Simulation summary

Calculations on a (100) slab of intermetallic LaGa2Al4 in Cmmm (6.3 Å thick layer) with r²SCAN yield a surface formation energy of 0.90 J m-2.

Calculations on intermetallic Cs2In3 in I4/mmm with PBEsol yield a cell volume per atom of 39.1 Å^3/atom. As measured, Cs2In3 (I-4m2) has a volume of 39.42 Å³/atom (diffraction).

With r2SCAN+D4, we obtain for In5GaN6 (indium gallium nitride) in Cm a formation enthalpy of -0.22 eV/atom.

Calculations on a thin (010)-oriented layer of intermetallic CrPt5 (roughly 12 angstroms thick) with PBEsol yield a net magnetic moment μ of 0.42 Bohr magnetons per atom.

With r²SCAN, we obtain for Nb substituting for W in CuWO4 in P21/c (1 in 4) (remark: not the ground state) a M_tot per cell of 4.986 Bohr magnetons and a largest atomic spin magnetic moment of 0.926 Bohr magnetons.

Calculations on a neutral S vacancy (next to 2 Sn and 1 V) in VSnS4 in P2/c (24-atom cell) with r²SCAN yield a N(E) within ~0.4 eV of E_F of 0.234 states/eV per atom, a spin polarisation of the electronic states near the Fermi level of 93.18 %, a M_tot per cell of 6 Bohr magnetons and a largest atomic spin magnetic moment of 1.629 Bohr magnetons.

With GAM, we obtain for orthorhombic PtSi in Pnma (remark: doubtful: it includes the strain energy of another functional's geometry) a formation enthalpy of -0.62 eV/atom. Experiment gives it a formation enthalpy of -120 kJ/mol (298.15 K).

Calculations on a neutral W-on-Mo antisite in W2MoN3 in C2 (36-atom cell) with HISS yield a N(E) within ~0.4 eV of E_F of 0.434 states/eV per atom.

With PBEsol, we obtain for intermetallic Nb4V2Mo3 in P-3m1 a computed electronic band gap of 0.00 eV.

With r2SCAN+SOC, we obtain for a (11-20) slab of Sr2P (strontium phosphide) in R-3m (8.8 Å thick layer) an ionisation energy of 2.45 eV.

With LDA, we obtain for a (110) slab of wolframite-type TaScO4 (7.3 Å thick layer) an ionisation energy of 6.91 eV.

Calculations on Au5Cu4Ge (gold copper germanide) in P4/mmm with PBEsol (remark: without LO-TO splitting) yield a maximum zone-center phonon frequency (no LO-TO splitting) of 188 cm^-1.

Calculations on a (0001) slab of intermetallic Ta2Mo5 in R-3m (12.8 Å thick layer) with r2SCAN+SOC yield a work function Φ of 3.87 eV.

With HISS, we obtain for the (110) surface of YScCu2 in P4/mmm (9.4 Å film) (remark: doubtful: it includes the strain energy of another functional's geometry) a surface formation energy of 1.18 J m-2.

Calculations on Sc2Se2Te in Immm with LDA yield a m_e* of 0.57 m_0.

With HSE06, we obtain for a (0001) slab of intermetallic WNi3 in P6_3/mmc (8.4 Å thick layer) a work function Φ of 5.23 eV.

With r²SCAN, we obtain for P replacing S (4-fold site) in SnS (tin sulfide) in Amm2 (site fraction 1/12) a N(E) within ~0.4 eV of E_F of 0.211 states/eV per atom.

With HSE06, we obtain for a (010) slab of Sb2Se3 in P2_1/m (4.0 Å thick layer) a computed minimum vertical band gap of 2.490 eV. Experiment gives bulk Sb2Se3 (orthorhombic, Pnma) a smallest direct gap of 1.17 eV (298 K).

Calculations on SnMgCa2BaSiO8 in P3 with optPBE-vdW yield a cell volume per atom of 13.9 Å^3/atom.

With r²SCAN, we obtain for a neutral Cu vacancy in CuHg2GaSe4 (copper mercury gallium selenide) in I-42m (32 atoms/cell) a computed HOMO-LUMO gap of 0.000 eV.

With r²SCAN, we obtain for K3Cd3OCl8 in P1 (close pair) a M_tot per cell of 2 Bohr magnetons and a largest atomic spin magnetic moment of 0.807 Bohr magnetons.

Calculations on the (11-20) surface of Th2N2S in P-3m1 (12.0 Å film) with PBEsol yield a surface formation energy of 1.33 J m-2.

With r2SCAN+SOC, we obtain for a (010) slab of Zr2Mo3Ge4 (zirconium molybdenum germanide) in P2_1/c (10.2 Å thick layer) (remark: doubtful: it includes the strain energy of another functional's geometry) a surface formation energy of 1.89 J m-2.

Calculations on Mn3Si (manganese silicide) in R-3m with vdW-DF-C09 yield a net magnetic moment μ of 1.26 Bohr magnetons per atom.

Calculations on a (10-10) slab of alpha-UO3 in P-3m1 (16.3 Å thick layer) with r²SCAN yield a surface formation energy of 0.73 J m-2.

With HSE06, we obtain for Rh2Sn in Pnma a computed electronic band gap of 0.00 eV.

With PET-OMat-S+D3(BJ) (machine-learned potential), we obtain for Zr replacing Ga in 3R-GaAgO2 (site fraction 1/7) an energy of substitution of -3.36 eV.

With LDA, we obtain for SnSiBi2Te6 in P31m (remark: doubtful: it includes the strain energy of another functional's geometry) a mixing enthalpy with respect to P-31m SnBiTe3 and P-31m SiBiTe3 of 5.546 meV/atom.

With PBEsol+D3(BJ), we obtain for a neutral B vacancy (next to 1 As, 2 P and 1 Sb) in B4PAs2Sb in Cm (48 atoms/cell) a computed max. energy gap near E_F of 0.319 eV and a computed HOMO-LUMO gap of 0.000 eV.

With PET-MAD-S 1.6 (machine-learned potential), we obtain for a (11-20) slab of Pb3Mg2S3Se2 in R-3m (4.0 Å thick layer) a surface formation energy of 0.23 J m-2.

Calculations on ordered Hf0.2Ti0.8C in I4/mmm with optB88-vdW (remark: doubtful: it includes the strain energy of another functional's geometry) yield a formation enthalpy of -1.01 eV/atom.

With PBEsol, we obtain for a (010) slab of intermetallic Mo6Ag in Fmmm (10.9 Å thick layer) a work function Φ of 4.65 eV.